First-principles data

HSE06+D3(BJ) gives a two-dimensional (2D) nanosheet of BiSb3Te6 (Pm, #6) (2 monolayers) a computed Eg^dir of 0.692 eV. In experiments on bulk BiSb3Te6 (alloy, R-3m), the band gap is 0.17 eV (FTIR absorption edge). hybrid DFT (HSE06) gives a two-dimensional (2D) nanosheet of SSb2SeTe (P21/m, #11) (2 monolayers) a computed Eg^dir of 0.815 eV. HSEsol predicts that a (010) slab of zuktamrurite (FeP2) (16.8 Å thick film) (remark: doubtful: the step to a band edge, which was taken from another method's bands, may not hold here) has a computed Eg^dir of 1.524 eV. hybrid DFT (HSE06) gives an In2PSb(11-20) slab (P3m1, #156) (6.7 Å thick film) a computed Eg^dir of 1.699 eV. HSE06@PBE predicts that a two-dimensional (2D) nanosheet of GaInSSe (P3m1, #156) (3 monolayers) has a computed Eg^dir of 1.672 eV. hybrid DFT (HSE06) predicts that a two-dimensional (2D) nanosheet of 2H-Te2W (2 monolayers) has a computed Eg^dir of 1.428 eV. optB88-vdW predicts that a two-dimensional (2D) nanosheet of Cl2HfN2Zr (R3m, #160) (2 monolayers) has a computed Eg^dir of 2.298 eV. DFT (PBE) gives sphalerite-type CdSe a computed Eg^dir of 0.470 eV. Measurements on it find a band gap of 1.7 eV (zincblende, 300 K). rev-vdW-DF2 gives a two-dimensional (2D) nanosheet of SSeZr (P3m1, #156) (3 monolayers) a computed Eg^dir of 1.151 eV. PW91 gives a 4H-CSi(10-10) slab (slab thickness 10.7 Å, H-passivated) a computed Eg^dir of 2.597 eV. Experimentally, bulk CSi (3C, F-43m) has a smallest direct gap of 6.0 eV (298 K). HSE03 predicts that a Sb2SnZn(110) slab (I-42d, #122) (4.5 Å thick film) has a computed Eg^dir of 1.187 eV. When bulk Sb2SnZn (chalcopyrite, I-42d) is measured, the band gap is 0.4 eV. PBE0@PBE predicts that the (10-10) surface of wurtzite ZnTe (P63mc) (3.8 Å film) has a computed Eg^dir of 3.664 eV. In experiments on ZnTe (P63mc), the band gap is 2.3 eV (nanostructure, micro-photoluminescence of single nanowires at room temperature). DFT (PBEsol) predicts that a NaS2Sn(11-20) slab (R-3m, #166) (7.7 Å thick film) has a computed Eg^dir of 1.332 eV. PW91 predicts that a CdCs2F4(001) slab (I4/mmm, #139) (22.3 Å thick film) has a computed Eg^dir of 4.564 eV. DFT (LDA) gives the (100) surface of HfO2 (Pca21) (13.2 Å film) a computed Eg^dir of 3.958 eV. Experiment gives bulk HfO2 (phase not stated) a smallest direct gap of 5.9 eV. HSE06@PBE predicts that an O4SiSn(100) slab (I-4, #82) (10.5 Å thick film) has a computed Eg^dir of 4.338 eV. HSE03 predicts that a Ge2Si(100) slab (I-4m2, #119) (slab thickness 8.0 Å, H-passivated) has a computed Eg^dir of 1.723 eV. PBE0@PBE gives a monoclinic AlGaO3(001) slab (11.0 Å thick film) a computed Eg^dir of 4.237 eV. Measurements on AlGaO3 (alloy, R-3c) find a band gap of 6.45 eV (film, XPS energy-loss onset). PBEsol+D3 predicts that a β-NaFeO2-type GeN2Zn(100) slab (13.6 Å thick film) has a computed Eg^dir of 1.175 eV. In the lab, bulk GeN2Zn (Pna21) shows a band gap of 3.2 eV. HSE06@PBE predicts that a sheet of MoWS4 (Cm) (3 layers) has a computed Eg^dir of 2.134 eV. Measurements on bulk Mo0.5W0.5S2 (alloy, 2H, P63/mmc) find a smallest direct gap of 1.94 eV (80 K, reflectance spectroscopy). HSE06@PBE predicts that a two-dimensional (2D) nanosheet of Mo2SSe3 (Pmn21, #31) (2 monolayers) has a computed Eg^dir of 1.750 eV. DFT (r2SCAN) predicts that an AsGaInN(11-20) slab (P3m1, #156) (3.7 Å thick film) has a computed Eg^dir of 1.626 eV. MS2 predicts that an AuGaSTe(11-20) slab (R3m, #160) (8.5 Å thick film) has a computed Eg^dir of 1.255 eV. HSE06@PBE gives a wurtzite-derived GeMgN2(100) slab (11.0 Å thick film) a computed Eg^dir of 2.701 eV. As measured, GeMgN2 (Pna21) has a band gap of 4.28 eV (film, optical transmittance). DFT (PBEsol) predicts that a Rb2Se3(110) slab (Cmc21, #36) (12.5 Å thick film) has a computed Eg^dir of 0.922 eV. PBE0@PBE gives a HfO4Sr2(010) slab (Pbam, #55) (10.3 Å thick film) a computed Eg^dir of 5.063 eV. PBE+D3 gives SiSn (P63/mmc, #194) a computed Eg^dir of 0.418 eV. vdW-DF-cx predicts that HfO4Si (F-43m, #216) has a computed Eg^dir of 4.978 eV. HSE06@PBE predicts that an As2CaZn2(10-11) slab (P-3m1, #164) (9.7 Å thick film) has a computed Eg^dir of 1.501 eV. hybrid DFT (HSE06) gives Ca2N2Zn (I4/mmm, #139) a computed Eg^dir of 1.991 eV. As measured, it has a smallest direct gap of 1.9 eV (crystalline Ca2N2Zn, powder). HSE06@PBE gives a MgO2Zn(11-20) slab (P3m1, #156) (4.9 Å thick film) a computed Eg^dir of 3.866 eV. Measurements on MgO2Zn (alloy, P63mc) find a band gap of 4.5 eV (film). rSCAN gives a two-dimensional (2D) nanosheet of BiSbSe2Te (P2/m, #10) (2 monolayers) a computed Eg^dir of 0.750 eV. As measured, bulk BiSbSe2Te (alloy, R-3m) has a band gap of 0.26 eV (5 K, onset of infrared transmittance).